First-principles data

formula & symmetry & functional & result & measured \\
\hline
LiHO & Pmc21 & DFT (PBE) & effective mass of electrons 0.55 m_e & - \\
cubic CsPbF3 & - & DFT (LDA) & a-axis lattice constant 4.718 angstrom; ρ 6.281 g/cc; average nearest-neighbor distance 2.554 angstrom & a = 4.8 Å, density = 6 g/cm³ \\